MoSeTe (space group P3̄m1), nanosheet, 4 layers by PBE+D3(BJ) => directional harmonic mean hole mass ⟨1/mh*⟩⁻¹ 0.743 m₀
(100)-oriented kesterite Ag₂Se₄SiZn surface, 15.0 Å film by MACE-MPA-0 (machine-learned potential) => surface energy σ 0.40 J m-2
Mg₂SiO₄ (dimagnesium silicate) (space group P3̄m1), chlorine atom occupying an oxygen lattice site (site 2 of 2), 1 in 24 by DFT-PBEsol => unit-cell edge length a 6.031 Å, c-axis length 4.819 Å, mean shortest interatomic distance from the doping site 2.345 Å, relative change in mean atomic volume 3.485 %
PbZn (space group Pm3̄m), magnesium atom occupying a zinc lattice site, 1 in 16 by DFT-r2SCAN => average DOS within approximately ±0.4 eV of the Fermi level 0.442 states/eV per atom
HfNi₃ (space group P6₃/mmc), zirconium atom occupying a hafnium lattice site, 1 in 6 by DFT-r2SCAN (remark: doubtful: it includes the strain energy of another functional's geometry) => substitution energy 0.24 eV
SnGeBi4Te8 (space group Cm), sheet, 1 layer by PBE+D3(BJ) (remark: doubtful) => CBM depth below vacuum 4.83 eV
HfSn3S8 (space group P-3m1), sheet, 2 layers by rVV10 => cleaving energy 0.37 J m-2
(001)-oriented NaCl-type indium monoarsenide surface, 17.3 Å film by LDA (VWN) (remark: doubtful: it includes the strain energy of another functional's geometry) => surface energy σ 0.54 J m-2 [measured: InAs (F-43m): surface energy = 0.43 J/m² (single crystal, (110) face, indentation)]
HfGeO₄ (hafnium germanate) (space group Cmmm), (010) surface plane, 10.0 Å film by DFT-PBE => average nearest-neighbor distance ⟨dNN⟩ 1.959 Å, geometric slab thickness excluding atomic radii 9.239 Å, shortest interatomic distance d_min 1.869 Å
Ag₃BrCrO₄ (space group P4/nmm) by PET-MAD-S 1.6 (machine-learned potential) => mean atomic volume 16.5 A^3/atom
CdMgTe₂ (space group P4̄m2), silver atom occupying a magnesium lattice site, 1 in 8 by DFT-PBE (remark: doubtful: it includes the strain energy of another functional's geometry) => substitution energy 2.65 eV
HfN₆Zr₅ (space group C2/m), carbon atom occupying a nitrogen lattice site (next to 6 Zr), 8.33% C by DFT-r2SCAN => average DOS within approximately ±0.4 eV of the Fermi level 0.306 states/eV per atom
(100)-oriented As₂Ba₂Cd surface (space group Cmc2₁), 9.1 Å film by DFT-r2SCAN => CBM depth below vacuum 2.60 eV
(110)-oriented Cd₂Ni₃Sn₂ surface (space group C2/m), 11.6 Å film by DFT-PBE => surface energy σ 1.01 J m-2
face-centered cubic metallic silver, substitutional zinc, 1 in 27 by DFT-PBE (remark: doubtful) => average DOS within approximately ±0.4 eV of the Fermi level 0.318 states/eV per atom
GeO₂ (germanium(IV) oxide), (101) slab, about 7 Å thick, with S for the outermost O by DFT-HSE06 => calculated lowest direct band-gap energy E_dir 2.070 eV
GeN₈Si₅ (space group Pm), neutral silicon-site vacancy (site 4 of 5), 28-atom cell by DFT-PBE (remark: doubtful) => maximum local spin moment 0.335 Bohr magnetons
HfZr2N3 (space group I4/mmm), neutral N vacancy (next to 4 Hf and 2 Zr), 30-atom cell by DFT-PBEsol => avg. 1NN radial relaxation around the defect (+ outward, − inward) 0.050 Å, largest atomic shift in the host crystal 0.063 Å
calcite-type gallium orthoborate (space group R3̄c), neutral gallium antisite on the boron site, 40-atom cell by DFT-PBE => avg. 1NN radial relaxation around the defect (+ outward, − inward) 0.276 Å, largest atomic shift in the host crystal 0.287 Å
AuCo (space group P4/mmm) by DFT-r2SCAN => mean atomic volume 14.6 A^3/atom
3R-WS2 (space group R3m), sheet, 4 layers by DFT (LDA) => calculated Eg 1.02 eV [measured: WS2 (R3m): optical gap = 2.0 eV (nanostructure, 1 layer, 295 K, photoluminescence)]
GeSi5 (space group I-4m2), neutral Ge vacancy, 30-atom cell, Ge-rich by RPBE (remark: doubtful: it includes the strain energy of another functional's geometry) => E_f 2.64 eV
CdHgMgTe₄Zn (space group I4̄) by PET-OMat-S (machine-learned potential) => bulk modulus K 36 GPa
(001)-oriented PtZn surface (space group P2₁3), 7.3 Å film by DFT-PBE => WF 4.89 eV
Mg2SnZn9O12 (space group P31m) by DFT (LDA) (remark: doubtful: it includes the strain energy of another functional's geometry) => formation energy from the elements -1.74 eV per atom
(001)-oriented GeSi₅Ta₃ surface (space group C2), 19.9 Å film by DFT-PBE => average nearest-neighbor distance ⟨dNN⟩ 2.573 Å, geometric slab thickness excluding atomic radii 18.15 Å, shortest interatomic distance d_min 2.529 Å
(101̄0)-oriented 2H-carborundum surface (space group P6₃mc), 10.7 Å film, hydrogen-capped by HSEsol => VBM depth below vacuum 5.59 eV
MgZnSn2O6 (space group R3), neutral Sn-on-Zn antisite, 40-atom cell, from the pure elements by SevenNet-0 (machine-learned potential) => E_f 1.66 eV
(101̄0)-oriented C₂HfTa surface (space group R3̄m), 3.7 Å film by DFT-PBE => WF 3.23 eV
wurtzite magnesium monosulfide (space group P6₃mc), neutral sulfur-site vacancy, under +1.6% of biaxial strain in the (0001) plane, 36-atom cell, S-rich by DFT (LDA) (remark: doubtful: it includes the strain energy of another functional's geometry) => E_f 4.32 eV
Al3PAs2 (space group P3m1), (11-20) surface, 6.0 Å film by PBE0@PBE => VBM depth below vacuum 6.24 eV
(0001)-oriented phenacite-type trigermanium tetranitride surface, 7.7 Å film by WC => CBM depth below vacuum 4.99 eV